First-principles data

## TaNbN2 (Pmm2, #25)
PET-MAD-S 1.6 (machine-learned potential) results
lowest optical phonon frequency at Γ (imaginary shown as negative): 114.4 cm^-1

## Pt3Rh (Pm-3m, #221)
rSCAN results
cell volume per atom: 14.9 A^3/atom

## Nb2MoZn (P4/mmm)
r2SCAN-L results
E_f: -0.07 eV atom⁻¹

## CaZn2P2 (P-3m1, #164)
PET-OMat-S (machine-learned potential) results
orientation-averaged phonon thermal conductivity at 300 K: 4.987 W/mK
in-plane (⊥ c) lattice thermal conductivity at 300 K: 5.475 W/mK
c-axis lattice thermal conductivity at 300 K: 4.010 W/mK
direction-averaged lattice contribution to the thermal conductivity at 300 K with every element isotopically pure: 5.118 W/mK
measured: thermal conductivity 3.3 W/(m K) (295 K, experimental lattice thermal conductivity)

## CsC2 (I4/mmm, #139)
HSE06 results
density of electronic states g(E) within roughly 0.2 eV on either side of the Fermi level: 0.547 states/eV per atom
Fermi-surface average of v_F: 4.310 10⁵ m/s

## Ta2NbW3 (P4/mmm, #123)
PBEsol+DMFT results
largest persistent d-electron local moment in the paramagnet: 0.049 Bohr magnetons
highest instantaneous on-site magnetic moment of the d electrons: 1.703 Bohr magnetons
mass enhancement m*/m: 1.011

## LiGaSSe (I2_12_12_1, #24)
HSE06 results
remark: without LO-TO splitting
maximum zone-center phonon frequency (no LO-TO splitting): 355 cm^-1

## rock-salt strontium monoxide (Fm-3m, #225), at 16 GPa
PET-OMat-S (machine-learned potential) results
cell volume per atom: 15.3 A^3/atom
measured: SrO (Fm-3m) at ambient pressure: volume 17.18 Å³/atom (diffraction)

## half-Heusler TiNiGe (F-43m, #216)
LDA results
E_f: -0.79 eV atom⁻¹

## RaAlInTe4 (I222), +2.4% uniaxial strain along [100]
HSE06 results
computed VBM–CBM gap: 2.03 eV

## barium hexafluoroiridate(IV) (BaIrF6) (R-3m, #166), (11-20) plane strained biaxially by +0.75%
r2SCAN results
cell volume per atom: 14.8 A^3/atom
measured: unstrained BaIrF6 (R-3): volume 14.38 Å³/atom (293 K, diffraction)

## ZrAuAl (F-43m, #216)
PBE0 results
computed E_g^dir: 1.837 eV

## HgZn4SSe4 (R3m)
Stillinger-Weber (force field) results
modulus of rigidity (Hill average): 26.33 GPa
Young's modulus (Voigt–Reuss–Hill average): 69.65 GPa
C11: 99.89 GPa
C12: 47.25 GPa
C13: 46.00 GPa
C33: 111.1 GPa

## K2MgCdAs2 (P-4m2, #115)
PET-OMAD-S (machine-learned potential) results
C44: 13.66 GPa
Poisson's ratio (Hill): 0.234
longitudinal wave velocity of the polycrystalline aggregate: 3.680 km/s
polycrystalline shear wave velocity: 2.170 km/s
Debye temperature Θ_D from the average sound velocity: 240.3 K

## Ba2MgBi2 (Cmc2_1, #36)
PBEsol results
E_f: -0.85 eV atom⁻¹

## cobalt monosilicide (CoSi) (Pnma, #62)
PBEsol+DMFT results
largest persistent d-electron local moment in the paramagnet: 0.190 Bohr magnetons
highest instantaneous on-site magnetic moment of the d electrons: 1.337 Bohr magnetons
mass enhancement m*/m: 1.435

## InAl5As3Sb3 (P3m1, #156), (11-20) plane strained biaxially by -0.5%
r2SCAN results
computed E_g^dir: 0.780 eV

## epsilon-Ag3Sn (Pmmn, #59)
LAK results
density of electronic states g(E) within roughly 0.2 eV on either side of the Fermi level: 0.244 states/eV per atom

## Nb8TeSe3 (I4mm, #107)
HISS results
remark: doubtful: it includes the strain energy of another functional's geometry
energy relative to the composition-weighted average of Nb2Se and Nb2Te in their P4/nmm forms: 0.974 meV per atom

## AuCOBr (Pmn2_1, #31), same cell size and shape as CuCOBr
HSE06+D3 results
lowest optical phonon frequency at Γ (imaginary shown as negative): -29.93 cm^-1

## ZnGa2SiP4 (I-42m, #121)
WC results
computed E_g^dir: 1.457 eV

## AsS2 (C2/m, #12), same cell size and shape as SbS2
r2SCAN+D3(BJ) results
lowest optical phonon frequency at Γ (imaginary shown as negative): -151.7 cm^-1

## Rb2Cu2HfS4 (C222, #21), uniaxially strained by +1.5% along [001]
LDA+U results
cell volume per atom: 22.5 A^3/atom

## CaReF6 (R-3, #148), (11-20) plane strained biaxially by -2%
PBEsol results
lowest optical phonon frequency at Γ (imaginary shown as negative): 38.00 cm^-1

## CdI2-type hafnium(IV) telluride
vdW-DF3-opt2 results
computed VBM–CBM gap: 0.00 eV

## TiIr2Ga (Fm-3m)
r2SCAN results
cell volume per atom: 14.4 A^3/atom

## Co4CuAgAl2 (Cmmm, #65)
HSE06 results
density of electronic states g(E) within roughly 0.2 eV on either side of the Fermi level: 0.195 states/eV per atom
spin polarization near the Fermi level: 37.21 %
largest atomic spin magnetic moment: 1.973 Bohr magnetons

## HgSbP (Cm, #8), uniaxially strained by +1.6% along [010]
HSE12s results
density of electronic states g(E) within roughly 0.2 eV on either side of the Fermi level: 0.094 states/eV per atom

## Mg3TaN3 (Cmcm, #63)
PBEsol results
cell volume per atom: 13.0 A^3/atom

## L21 ScCu2Al
PBEsol results
density of electronic states g(E) within roughly 0.2 eV on either side of the Fermi level: 0.397 states/eV per atom
Fermi-surface average of v_F: 5.653 10⁵ m/s
ħω_p (directional average): 5.093 eV
ρ_0λ averaged over transport directions: 12.11 10⁻¹⁶ Ω m²

## MgZn3Se4 (P3m1, #156)
r2SCAN results
crystal density: 4.718 g/cm^3
average nearest-neighbor distance ⟨d_NN⟩: 2.465 Å
length of lattice vector a: 4.048 Å
unit-cell parameter c: 13.30 Å
mean distance d_avg of the 4 nearest atoms from the Se site: 2.485 Å

## C5H3ClN2O2 (P1, #1), at 6 GPa
r2SCAN+D3(BJ) results
lowest optical phonon frequency at Γ (imaginary shown as negative): 87.35 cm^-1